Computed values

Pb2CdSnTe4 in Cccm, orthorhombic, uniaxial strain ε = +0.8% along [100] | PET-OMat-S (machine-learned potential) | strain energy: 0.263 meV per atom | uniaxial stress (tension positive): 0.316 GPa
Nb5Mo in P4/mmm, +3.6% shear strain between [001] and [110] | r²SCAN | electronic DOS in a window of about ±0.2 eV centered on the Fermi energy: 1.138 states/eV per atom | strain energy: 1.314 meV per atom | shear stress σs: 0.848 GPa
ZrSeTe in P3m1 | PET-MAD-S 1.6 (machine-learned potential) (remark: doubtful: it includes the strain energy of another functional's geometry) | ΔEf: -1.32 eV per atom
TaSn4S8Se2 in P3m1 | LDA | electronic DOS in a window of about ±0.4 eV centered on the Fermi energy: 0.179 states/eV per atom
Li4CuBr5 in R3m, rhombohedral | GGA-PBEsol | atomic volume: 23.8 A^3/atom
BaZnGe2O6 in R-3, rhombohedral | mTASK (remark: doubtful) | directionally averaged hole effective mass (harmonic mean): 2.155 m₀
RbYO2 in R-3m, rhombohedral, shear strain of +2.25% between the [11-20] and [1-100] directions | GGA-PBEsol (remark: doubtful) | electron effective mass: 0.58 m₀
ordered Hf0.5Ti0.5GeO4 in I-4, tetragonal, under biaxial strain of -0.8% in the (001) plane | PET-MAD-S 1.6 (machine-learned potential) | strain energy: 2.022 meV per atom | ⟨σ∥⟩ (tension positive): -4.131 GPa
Zr4ZnSnC2 in P-6m2, on the lattice of Ta4ZnSnC2 | BEEF-vdW | electronic DOS in a window of about ±0.2 eV centered on the Fermi energy: 0.611 states/eV per atom
BaSrCrSnO6 in F-43m, cubic, under biaxial strain of +1.5% in the (001) plane | r²SCAN | mass per unit volume: 6.308 g/cm3 | mean NN distance: 2.129 Å | minimum first-shell distance around Sn: 2.050 Å | distance from tin to the furthest atom in its first coordination sphere: 2.074 Å | out-of-plane strain ε⊥ for the (001) orientation: -1.236 %
Co2Cu3In5 in P3m1, trigonal | PET-OMat-S (machine-learned potential) (remark: without LO-TO splitting) | maximum zone-center phonon frequency (no LO-TO splitting): 235 cm-1
Ag2CdSiS2Se2 in C2, monoclinic, under biaxial strain of +0.8% in the (001) plane | r²SCAN | atomic volume: 24.0 A^3/atom
ordered In0.625Ga0.375P0.5As0.5 in R3m, rhombohedral | HSE | theoretical energy band gap: 0.73 eV
Li4Zn3 in P6/mmm, hexagonal | GGA-PBEsol | softest optical mode frequency at q = 0 (negative if unstable): 78.38 cm-1
LaAuCuGa2 in P4/nmm, tetragonal, under biaxial strain of +1% in the (001) plane | OFR2 | theoretical energy band gap: 0.00 eV
AgCuInGaSe4 in I-4, tetragonal, +3% (100) biaxial strain, out-of-plane dimension fixed | PET-OMat-S (machine-learned potential) | strain energy: 14.64 meV per atom | ⟨σ∥⟩ (tension positive): 2.860 GPa
TiFe2Si in Fm-3m, cubic | PET-OMat-S (machine-learned potential) | atomic volume: 11.5 A^3/atom
dihafnium silicide in I4/mcm, tetragonal | SCAN | electronic DOS in a window of about ±0.2 eV centered on the Fermi energy: 0.377 states/eV per atom
Sc3Hf2ZrRu3Ir3 in Imm2, orthorhombic, under biaxial strain of -1.5% in the (010) plane | MACE-MPA-0 (machine-learned potential) | atomic volume: 16.7 A^3/atom
C2I4O2Pt2 in C2/c | r2SCAN+D3(BJ) (remark: doubtful) | directionally averaged hole effective mass (harmonic mean): 1.887 m₀
ScZr2Au3Al3 in Amm2, orthorhombic | LDA | electronic DOS in a window of about ±0.2 eV centered on the Fermi energy: 0.409 states/eV per atom
carbon dioxide in Pbcn, orthorhombic, under biaxial strain of -1.5% in the (100) plane | LDA | theoretical min. direct gap: 6.328 eV
orthorhombic inverse perovskite Sr3SiO, shear strain of +1.5% between the [100] and [010] directions | LDA | theoretical min. direct gap: 0.257 eV [expt.: Sr3SiO (Pnma): optical gap = 0.84 eV (from a Tauc plot for a direct gap, at room temperature, by diffuse reflectance, on a pressed powder)]
ordered BiScSe2Te0.25S0.75 in Pm, monoclinic, using the Bi4As4Se8TeS3 cell parameters | LDA | theoretical min. direct gap: 0.779 eV